Simulation summary

Crystal & Space group & Case & observed & Theory & Cell volume per atom [Å³ per atom] \\
\hline
rutile nickel fluoride & P4_2/mnm & - & volume = 11.11 Å³/atom (diffraction) & GGA-PBEsol & 10.9 \\
Na6AsPS4Se4 & P1 & -0.5% isotropic strain within the (001) plane & - & GGA-PBEsol & 22.4 \\